Simulation summary

* BaMgC2O6 in R-3m: WC (remark: doubtful: it includes the strain energy of another functional's geometry) formation energy -2.21 eV per atom; vs measured: formation enthalpy -2351 kJ/mol (powder, 298.15 K, temperature dependence of the solubility product)
* Rb2SrPbBr6 in P21/c: LDA (remark: doubtful: it includes the strain energy of another functional's geometry) formation energy -1.99 eV per atom
* AgBiO2 in P4mm: PBE (remark: doubtful: it includes the strain energy of another functional's geometry) formation energy -0.50 eV per atom
* rocksalt GeC: PBE (remark: doubtful: it includes the strain energy of another functional's geometry) formation energy 1.22 eV per atom
* TaTi3Si4 in Pmmm: PBEsol formation energy -0.54 eV per atom
* Cd2Zn2S3Te in P3m1: r2SCAN+D3(BJ) (remark: doubtful: it includes the strain energy of another functional's geometry) formation energy -0.74 eV per atom
* Pb2ZrHfO6 in Pmm2: r²SCAN (remark: doubtful: it includes the strain energy of another functional's geometry) formation energy -2.82 eV per atom
* cristobalite SiO2 in P41212: LDA formation energy -3.04 eV per atom; vs measured: formation enthalpy -909.5 kJ/mol (α-cristobalite, 298 K)
* TaO2Br in P4/mmm: PBE formation energy -2.10 eV per atom
* ordered Ge0.5Si0.5O2 in Cmmm: PBE formation energy -2.09 eV per atom
* Tm2Fe17B3 in R-3m: PBE formation energy -0.10 eV per atom
* NbMoGe2Si2 in F222: PET-OMat-S (machine-learned potential) formation energy -0.32 eV per atom
* YSc2Al2N5 in R3m, R3m ordering, 10% unlike pairs: PET-OMAD-S (machine-learned potential) formation energy -1.63 eV per atom
* TiTaRu2 in P4/mmm: PBEsol formation energy -0.53 eV per atom
* ordered In0.5Ga0.5Sb in P3m1: PBE formation energy -0.11 eV per atom
* In5GaNAs5 in Cm: PBEsol formation energy -0.09 eV per atom
* Li2Au in I4/mcm: PBE (remark: doubtful: it includes the strain energy of another functional's geometry) formation energy -0.43 eV per atom
* beta-Sn3N4 in P63/m: r²SCAN formation energy 0.21 eV per atom
* SiIn in I-4m2: LDA (remark: doubtful: it includes the strain energy of another functional's geometry) formation energy 0.36 eV per atom
* Ga5AsSb4 in P4/mmm: LDA formation energy 0.13 eV per atom
* ZrTiO4 in Pc: MACE-MPA-0 (machine-learned potential) formation energy -3.34 eV per atom; vs measured: ZrTiO4 (alloy, Pbcn): formation enthalpy -2024 kJ/mol (298 K, oxide-melt solution calorimetry)
* LaSb5O12 in R-3m: PBE (remark: doubtful: it includes the strain energy of another functional's geometry) formation energy -1.47 eV per atom
* ordered Au2In0.5Ga0.5 in C2: PBEsol formation energy -0.16 eV per atom
* ordered NaCl0.8Br0.2 in I4/mmm: PET-OMat-S (machine-learned potential) formation energy -1.90 eV per atom